compound	space group	system	method	remark	result	experiment
K2AlF5	P4/mmm	-	MS0	-	formation energy -3.31 eV per atom	-
SiN	Pnnm, orthorhombic	-	r²SCAN+D3(BJ)	-	mean electronic relative permittivity 4.829; long-wavelength refractive index (mean over directions) 2.198	SiN (phase not stated): refractive index = 2.2 (at 1550 nm, LPCVD film, nominal composition)
BaGeF6	R-3m	-	r²SCANh	-	calculated smallest direct gap 8.114 eV	-
ZrS	P4/nmm, tetragonal	+1% biaxial strain in the (001) plane	r2SCAN meta-GGA	doubtful	mean Fermi velocity 4.883 10⁵ m/s	-
V3Cu	Cmmm, orthorhombic	at 5 GPa	r2SCAN meta-GGA	-	lowest optical phonon at the zone centre (negative if imaginary) 101.2 cm⁻¹	-
Mg3HgS3Te	Pmm2	-	M08-HX	-	calculated smallest direct gap 3.844 eV	-
Sc2ZrGa	P4/mmm	-	HSEsol	-	volume 20.8 Å³ per atom	-
Pb2Si2CGe3	Cm, monoclinic	-	DFT-LDA	doubtful: it includes the strain energy of another functional's geometry	formation energy 0.44 eV per atom	-
InAl3P2SbAs	Cm, monoclinic	-	mBJ	-	calculated band gap 1.19 eV	-
HfTiMnAu	P4mm, tetragonal	-	OFR2	-	formation energy -0.38 eV per atom	-
CoSnCl5F	P1, triclinic	-	HISS	-	largest spin moment on one atom 2.716 μB	-
Hf2VPt	P4/mmm, tetragonal	-	GGA-PBEsol	-	density of states within about 0.2 eV of the Fermi level 0.983 states/eV per atom; mean Fermi velocity 3.612 10⁵ m/s; Drude plasma energy (mean over directions) 5.013 eV; Drude plasma energy (in the basal plane) 5.361 eV; Drude plasma energy (along c) 4.231 eV; resistivity times mean free path, ρλ (mean over directions) 8.466 10⁻¹⁶ Ω m²	-
TiRhZn	C2/c, monoclinic	-	PET-OMat-S (machine-learned potential)	without LO-TO splitting	highest zone-center phonon 267 cm⁻¹	-
Hf2InC	R-3m, rhombohedral	-	PET-OMat-S (machine-learned potential)	-	volume 17.8 Å³ per atom	-
Cu2ZnCdV2O8	C2/m, monoclinic	+4.5% biaxial strain in the (001) plane, other dimensions held	GGA-PBEsol	without LO-TO splitting	highest zone-center phonon 826 cm⁻¹	-
SrCuO2	P4/mmm, tetragonal	on the lattice of CaCuO2	PBEsol+D4	-	lowest optical phonon at the zone centre (negative if imaginary) 157.9 cm⁻¹	-
AgInSn	Cm	-	WC	-	density of states within about 0.2 eV of the Fermi level 0.387 states/eV per atom; mean Fermi velocity 11.22 10⁵ m/s; Drude plasma energy (mean over directions) 8.611 eV; resistivity times mean free path, ρλ (mean over directions) 9.073 10⁻¹⁶ Ω m²	-
PtNiSi	P4/nmm, tetragonal	-	HSEsol+SOC	-	calculated band gap 0.00 eV	PtNiSi (P-62m): band gap = 0 eV (metallic, no gap)
TiWVC3	P3m1	-	optB88-vdW	-	volume 9.9 Å³ per atom	-
AgCu2Sn	Ama2	-	r2SCAN meta-GGA	-	formation energy 0.10 eV per atom	-
Cs3KPt2H4	P-4m2, tetragonal	-	r²SCAN+D3(BJ)-ATM	-	lowest optical phonon at the zone centre (negative if imaginary) 17.37 cm⁻¹; mean electronic relative permittivity 3.405; long-wavelength refractive index (mean over directions) 1.845	-
SnGe5SiC	Pm, monoclinic	-	optB86b-vdW	doubtful: it includes the strain energy of another functional's geometry	formation energy 0.27 eV per atom	-
Na2MgSnBr6	R3, rhombohedral	-	r2SCAN meta-GGA	-	electron effective mass 0.85 electron masses	-
MgZn2O3	I-4m2	-1% biaxial strain in the (001) plane	PET-OMat-S (machine-learned potential)	-	energy relative to the unstrained cell 0.879 meV/atom; mean in-plane stress, positive in tension -1.153 GPa	-
Na3F2Cl	P-3m1, trigonal	-	WC	-	volume 15.6 Å³ per atom	-
SrAuIn2Ge	I4mm	-	HSE03	without LO-TO splitting	highest zone-center phonon 208 cm⁻¹	-
NaLi2Sb	R3m, rhombohedral	-	HSE06 hybrid DFT	doubtful	hole mass (harmonic mean over directions) 0.325 m_e	-
MgAgSe2O6	C2/m, monoclinic	-1.2% uniaxial strain along [100]	SevenNet-l3i5 (machine-learned potential)	-	volume 15.7 Å³ per atom	-
Zr2Pt2GeSn	R3m, rhombohedral	-	B3PW91	-	calculated band gap 1.86 eV	-
CaZnVO4	Imma, orthorhombic	-	r2SCAN meta-GGA	-	density 4.290 g/cm³; mean distance to the nearest neighbour 1.889 Å; lattice constant a 6.208 Å; lattice constant b 6.615 Å; lattice constant c 8.309 Å; mean distance from Ca to its 6 nearest neighbours 2.302 Å	-
TiMoCu2Ge4	P4mm, tetragonal	-	r2SCAN meta-GGA	doubtful	phonon-limited resistivity at 300 K 76.1 μΩ cm	-
Co2Ni3Ag	P4/mmm	-0.75% biaxial strain in the (001) plane	r2SCAN meta-GGA	without LO-TO splitting	highest zone-center phonon 274 cm⁻¹	-